Computed values

Crystal & Space group & Theory & Average volume per atom [Å³/atom] & observed \\
\hline
CoRb$_{2}$I$_{4}$ & P2$_{1}$/m & r²SCAN+U & 44.7 & volume = 43.51 Å³/atom (diffraction) \\